Computed values

Formula	Symmetry	Functional	Remark	Result	experiment
Bi3Y4Sb	Pm-3m	DFT (r2SCAN)	-	polycrystalline shear modulus in the Voigt-Reuss-Hill approximation 37.39 GPa; Hill Young's modulus E_H 92.79 GPa; ΔH_mix relative to YBi (Fm-3m) and YSb (Fm-3m) 2.960 meV per atom; VRH Poisson's ratio 0.241; polycrystalline longitudinal sound velocity 3.857 km s⁻¹; transverse wave speed c_T in a polycrystalline solid 2.254 km s⁻¹	-
sinoite (Si2N2O)	-	DFT (r2SCAN)	-	polycrystalline shear modulus in the Voigt-Reuss-Hill approximation 101.9 GPa; Hill Young's modulus E_H 244.6 GPa; VRH Poisson's ratio 0.200; polycrystalline longitudinal sound velocity 9.846 km s⁻¹; transverse wave speed c_T in a polycrystalline solid 6.029 km s⁻¹; elastic Debye temperature θ_D 868.7 K	shear modulus 90.6 GPa (polycrystal, 100% dense, ultrasonic pulse-echo overlap and resonance), Young's modulus 216.5 GPa (polycrystal, 100% dense, ultrasonic pulse-echo overlap and resonance), Poisson's ratio 0.2 (ceramic, extrapolated to zero porosity, MgO additive, ultrasonic phase comparison)
Mn4SrBa3O12	P-3m1	SevenNet-l3i5 (machine-learned potential)	not the ground state	polycrystalline shear modulus in the Voigt-Reuss-Hill approximation 58.35 GPa; Hill Young's modulus E_H 147.5 GPa; maximum phonon frequency at Γ (simulation cell) 593.6 1/cm; VRH Poisson's ratio 0.264; polycrystalline longitudinal sound velocity 5.636 km s⁻¹; transverse wave speed c_T in a polycrystalline solid 3.192 km s⁻¹	-
Sn3GeSi2N8	Pm	SevenNet-l3i5 (machine-learned potential)	-	polycrystalline shear modulus in the Voigt-Reuss-Hill approximation 49.12 GPa; Hill Young's modulus E_H 129.9 GPa	-
WGeSi	Cmcm	PET-OMat-S (machine-learned potential)	-	polycrystalline shear modulus in the Voigt-Reuss-Hill approximation 137.0 GPa; Hill Young's modulus E_H 330.8 GPa	-
ordered In0.5Ga0.5N	C2/m	PET-OMat-S (machine-learned potential)	-	polycrystalline shear modulus in the Voigt-Reuss-Hill approximation 65.81 GPa; Hill Young's modulus E_H 175.2 GPa	-
ScLuGd2O6	P2_1/c	SevenNet-l3i5 (machine-learned potential)	-	polycrystalline shear modulus in the Voigt-Reuss-Hill approximation 69.15 GPa; Hill Young's modulus E_H 180.2 GPa; maximum phonon frequency at Γ (simulation cell) 625.8 1/cm; ΔH_mix relative to GdScO3 (Pnma) and GdLuO3 (Pnma) 4.469 meV per atom; VRH Poisson's ratio 0.303; polycrystalline longitudinal sound velocity 5.581 km s⁻¹	-
Pd3Pt5Se8	P1	PET-OMat-S (machine-learned potential)	-	polycrystalline shear modulus in the Voigt-Reuss-Hill approximation 29.39 GPa; Hill Young's modulus E_H 80.67 GPa; maximum phonon frequency at Γ (simulation cell) 247.1 1/cm; ΔH_mix relative to PdSe (P42/m) and PtSe (P42/m) -6.428 meV per atom	-
Ni9PtFe2	P-3m1	PET-OMat-S (machine-learned potential)	-	polycrystalline shear modulus in the Voigt-Reuss-Hill approximation 90.30 GPa; Hill Young's modulus E_H 232.9 GPa; elastic modulus C11 332.3 GPa; elastic modulus C12 121.2 GPa; elastic modulus C13 100.5 GPa; elastic modulus C33 349.7 GPa	-
Al4SbAs2P	P-42m	PET-OMat-S (machine-learned potential)	-	polycrystalline shear modulus in the Voigt-Reuss-Hill approximation 36.45 GPa; Hill Young's modulus E_H 91.91 GPa; maximum phonon frequency at Γ (simulation cell) 379.1 1/cm; ΔH_mix relative to Al4Sb3P (P-43m) and Al4As3P (P-43m) 20.91 meV per atom	-
HfSn2GeO8	Imm2	SevenNet-l3i5 (machine-learned potential)	-	polycrystalline shear modulus in the Voigt-Reuss-Hill approximation 90.59 GPa; Hill Young's modulus E_H 234.2 GPa; VRH Poisson's ratio 0.293	-
V3NbTa2N6	P-6	PET-MAD-S 1.6 (machine-learned potential)	-	polycrystalline shear modulus in the Voigt-Reuss-Hill approximation 192.2 GPa; Hill Young's modulus E_H 477.6 GPa; elastic modulus C11 551.3 GPa; elastic modulus C12 222.7 GPa; elastic modulus C13 136.8 GPa; elastic modulus C33 684.4 GPa	-